First-principles data

According to r2SCAN+rVV10, Ni3Cu3Ga2 (space group Pmmm) has an E_f of -0.23 eV/atom.

According to DFT (PBEsol), CuZr (space group Pm-3m) (+4.5% uniaxial strain along [111], other dimensions held) (remark: without LO-TO splitting) has a top zone-centre optical mode of 155 1/cm.

According to LDA (VWN), neon (space group P6₃/mmc) (remark: doubtful) has a mh* (harmonic average over directions) of 5.667 m₀.

According to DFT (PBEsol), the Mn-Fe-Al compound MnFe₂Al₃ (space group Cmmm) has a D(E) averaged from about 0.2 eV below to about 0.2 eV above EF of 0.887 states/eV per atom, a spin polarization near the Fermi level of -67.81 % and a highest spin moment of any atom of 2.211 μ_B.

According to MACE-MPA-0 (machine-learned potential), cubic antiperovskite Ca3GeO (space group Pm-3m) has a polycrystalline longitudinal sound velocity of 6.222 km/s, a polycrystalline shear wave velocity of 3.818 km/s and a Debye temperature from elastic constants of 448.7 K.

According to BLYP, the Nb-Ir compound NbIr₂ (space group P6/mmm) (remark: doubtful) has an elastic modulus C33 of 390.6 GPa.

At the optB86b-vdW level, the Ta-Nb-Ni-Al compound TaNb₂Ni₂Al₇ (space group Cm) (uniaxial [010] strain of +1.5%) shows a D(E) averaged from about 0.4 eV below to about 0.4 eV above EF of 0.617 states/eV per atom.

Experimentally, KBe2BO3F2 (R32) has a volume of 11.78 Å³/atom (diffraction). According to SevenNet-l3i5+D3(BJ) (machine-learned potential), KBe₂BO₃F₂ (space group R32) (starting from the C2 structure) has a volume per atom of 11.8 Å³/atom.

As measured, BaTiO3 (P4mm) has an electron mass of 6.5 m_e. According to DFT (LDA), BaTiO3 (space group Amm2) has a me* of 0.67 m₀.

At the MACE-MPA-0 (machine-learned potential) level, In₃BSb₄ (space group Amm2) shows a volume per atom of 31.2 Å³/atom.

At the hybrid DFT (HSE06) level, Ti₃SSe₂Te₃ (space group P3m1) (at the lattice parameters of Hf₃SSe₂Te₃) shows a D(E) averaged from about 0.2 eV below to about 0.2 eV above EF of 0.101 states/eV per atom.

At the MACE-MPA-0+D3(BJ) (machine-learned potential) level, La₂BiAlO₆ (lanthanum bismuth aluminum oxide) (space group I4/m) shows a lowest q = 0 optical phonon frequency ν_opt (minus sign if imaginary) of -174.3 1/cm.

According to rev-vdW-DF2, C₁₈H₁₂P₄ (space group P1̄) has a mh* (harmonic average over directions) of 1.811 m₀.

According to hybrid DFT (HSE06), the Zr-W compound Zr₃W₂ (space group I4/mmm) (at the lattice parameters of Ta₃W₂) has a bulk modulus B of 210 GPa.

At the MGGAC level, the Mn-Fe-Pd-Ni compound MnFe₄Pd₂Ni (space group P4/mmm) (uniaxial [100] strain of -1.2%) shows a D(E) averaged from about 0.2 eV below to about 0.2 eV above EF of 0.633 states/eV per atom, a spin polarization near the Fermi level of -59.10 % and a highest spin moment of any atom of 3.635 μ_B.

According to DFT (PBEsol), the Ir-Co compound Ir₃Co (space group Imm2) (parallel spin alignment) has a volume per atom of 13.4 Å³/atom.

According to DFT (PBEsol), Na₃MoO₄ (sodium molybdenum oxide) (space group I4̄2m) (remark: doubtful: the gap is so narrow that the bands may be inverted) has a me* of 1.80 m₀.

At the DFT (r2SCAN) level, the Co-Ru compound Co₄Ru₅ (space group I4/mmm) (uniaxial [110] strain of +2%) shows a volume per atom of 12.2 Å³/atom.

According to DFT (LDA), BaNiF6 (space group R-3m) (+3% biaxial strain in the (0001) plane) has a mh* (harmonic average over directions) of 5.234 m₀, an E_strained − E_unstrained of 10.06 meV/atom and a mean biaxial stress (tension positive) of 3.886 GPa.

At the optPBE-vdW level, Zr₂TiCo₂Si₃ (zirconium titanium cobalt silicide) (space group Cmc2₁) shows a D(E) averaged from about 0.4 eV below to about 0.4 eV above EF of 0.797 states/eV per atom.

According to PET-OMAD-S (machine-learned potential), AuPAs (space group P2₁3) has a Hill shear modulus of 36.91 GPa, a modulus of elasticity (Hill average) of 99.72 GPa, an elastic modulus C11 of 170.3 GPa, an elastic modulus C12 of 82.01 GPa, an elastic modulus C44 of 32.75 GPa and a Poisson's ratio from the Hill-averaged bulk and shear moduli of 0.351.

According to DFT (r2SCAN), the Pd-Au-In compound Pd₇AuIn₄ (space group P6̄m2) (at the lattice parameters of Ni₇AuIn₄) has a D(E) averaged from about 0.4 eV below to about 0.4 eV above EF of 0.305 states/eV per atom.

At the PET-OMat-S (machine-learned potential) level, Pb₄MgS₂Se₃ (space group R3̄m) (remark: without LO-TO splitting) shows a top zone-centre optical mode of 245 1/cm.

According to PET-OMat-S (machine-learned potential), Nb₃GeN (space group Cmcm) has a bulk modulus B of 201 GPa.